Computed values

formula, space group, case, theory, remark, result, experimental value
indium(I) chloride (001), No. 63, t_film = 6.7 Å, HSE06@PBE, -, ionisation energy 5.7 eV, -
PbSiC2, No. 160, "Pb_Si^{0} defect, (0001) biaxial strain ε = -1% (indexed on the ordered crystal's axes), 28 atoms per cell", DFT-PBEsol, -, calculated max. energy gap near EF 0.581 eV; calculated HOMO-LUMO gap 0.581 eV, -
WGeSi, No. 107, "Sb_Si defect, 1/9 substitution", DFT-PBEsol, -, density of electronic states g(E) within roughly 0.4 eV on either side of the Fermi level 0.230 states/eV per atom, -
ordered In0.25Ga0.5Al0.25P, No. 8, -, PBE+D3(BJ), -, calculated E_gap 1.4 eV, -
ordered Sn0.25Ge0.75 (10-10), No. 164, "hydrogen-terminated film, 14.4 Å thick", DFT-PBEsol, -, E_surf with the bulk solid and H2 molecules as reference states 0.289 J/m², -
NaLiCu2O2, Immm, -, PBEsol+U, -, hole effective mass (harmonic mean over directions) 3.889 m₀, -
boron nitride, No. 36, "Si_N defect, +1% biaxial strain in the (11-20) plane, 1/16 doping", PET-OMat-S (machine-learned potential), -, substitution energy E_sub 10.5 eV, -
AlBN2, P3m1, "(11-20) surface, 5.7 Å film", TPSS, -, electron affinity χ 2.5 eV, -
2H-tin disulfide, -, "Al_Sn defect, -1.6% biaxial strain in the (0001) plane, 1/18 doping", vdW-DF-C09, doubtful: it includes the strain energy of another functional's geometry, substitution energy E_sub -0.9 eV, -
mercury (11-20), No. 194, t_film = 11.4 Å, DFT (LDA), -, work function Φ 3.4 eV, "Hg (solid, R-3m): work function 4.49 eV (83 to 234 K, photoelectric threshold)"
ordered Hf0.5Zr0.5SeTe, No. 6, "isolated sheet, 1 monolayer", PBE+D3(BJ), -, enthalpy of formation -1.0 eV/atom, -
ordered AlP0.375As0.625, No. 8, "C_As defect (site 3 of 5), 1/10 substitution", DFT-PBE, -, calculated max. energy gap near EF 1.203 eV; calculated HOMO-LUMO gap 0.000 eV, -
Pb2PF, No. 166, "S_P defect, dopant: S, 12.5%", DFT-r2SCAN, doubtful, density of electronic states g(E) within roughly 0.4 eV on either side of the Fermi level 0.141 states/eV per atom, -
perovskite YTiO3, -, -, DFT-HSE06, -, highest spin moment of any atom 0.850 Bohr magnetons, "ordered moment 0.77 μB (powder, for Ti, low temperature, neutron diffraction)"
TaMo (010), No. 65, t_film = 7.0 Å, DFT-PBEsol, doubtful: it includes the strain energy of another functional's geometry, surface energy γ 2.9 J/m², -
SnSi3, C2/m, "(100) surface, 13.2 Å film, hydrogen-capped", DFT-r2SCAN, -, "distance between the slab's top and bottom atomic planes, not counting H 10.97 angstrom; smallest separation between two non-hydrogen atoms 2.350 angstrom", -
tantalum hemicarbide, -, "slab cut parallel to the (10-10) plane, thickness ≈ 8 Å, V substituted for the outermost Ta", DFT-PBE, -, ⟨dNN⟩ 2.117 angstrom; thickness excluding van der Waals radii 6.409 angstrom; distance from a substituted site to the nearest host atom in the film 2.021 angstrom, -
WC-type NbN, P-6m2, "(11-20) surface, 7.3 Å film", SevenNet-0 (machine-learned potential), -, surface energy γ 2.2 J/m², -
ordered MoSe1.75S0.25, No. 160, "isolated sheet, 2-layer slab", PBE+D3(BJ), doubtful, ionisation energy 4.9 eV, -
BeZn3S3Se, No. 160, -, PET-MAD-S 1.6 (machine-learned potential), -, minimum optical phonon frequency ω_min at the Γ point (imaginary modes negative) 55.42 cm^-1, -
ordered Hf0.25Zr0.25Ti0.5O2, No. 21, -, r2SCAN+rVV10, doubtful: it includes the strain energy of another functional's geometry, formation energy referenced to the C222 phases of HfTi3O8 and HfZr3O8 18.03 meV per atom, -
B2 FeCo (110), -, t_film = 9.9 Å, EAM (force field), -, surface energy γ 1.8 J/m², -
gamma-yttrium disilicate, -, -, HSE06@PBE, -, calculated minimum vertical band gap 6.880 eV, -
nickel disilicide (100), No. 140, t_film = 11.0 Å, DFT-r2SCAN, -, work function Φ 5.0 eV, NiSi2 (Fm-3m): work function 5.03 eV
ordered TiNCl0.75Br0.25, No. 42, "isolated sheet, 2-layer slab", PBE+D3(BJ), doubtful, electron affinity χ 6.1 eV, -
TaV2W3, Cmmm, "(010) surface, 6.7 Å film", DFT (LDA), -, work function Φ 5.1 eV, -
YScN2 (110), No. 123, t_film = 7.0 Å, DFT-r2SCAN, -, electron affinity χ 2.7 eV, -
germanium, -, -, SevenNet-l3i5 (machine-learned potential), -, highest zone-center phonon frequency of the computed cell 224.5 cm^-1, -
ordered Sn0.5Ge0.5Bi2Se2Te2, -, isolated sheet, DFT-PBEsol, -, cell parameter a 4.204 angstrom; b lattice parameter 7.292 angstrom; thickness excluding van der Waals radii 10.83 angstrom, -
MgAl3, No. 65, "V_Al^{0} defect (next to 8 Al and 4 Mg), in the aluminum-rich limit, using a cell of 32 atoms", PET-MAD-S 1.6 (machine-learned potential), -, defect formation enthalpy ΔHf 0.8 eV, -
Sn2Si4C5Ge, No. 8, "B_Si defect (site 1 of 4), 1/12 substitution", r2SCAN+SOC, -, density of electronic states g(E) within roughly 0.4 eV on either side of the Fermi level 0.020 states/eV per atom, -
geversite (platinum diantimonide), -, -, PET-OMat-S (machine-learned potential), -, enthalpy of formation -0.5 eV/atom, "formation enthalpy -159.6 kJ/mol (powder, high-temperature direct synthesis calorimetry)"